DFT results

Formula; Symmetry; Case; lab value; Functional; Result
Ba3V6O17(O2); P1; -; -; r2SCAN0; "calculated Eg^dir 4.50 eV; crystallographic density Dx 4.01 g/cm3; formation energy with respect to competing phases 45 meV per atom"
hcp La; P63/mmc; no spin; La (Fm-3m): volume 37.30 Å³/atom (diffraction); r2SCAN+rVV10; volume 37 Å³ per atom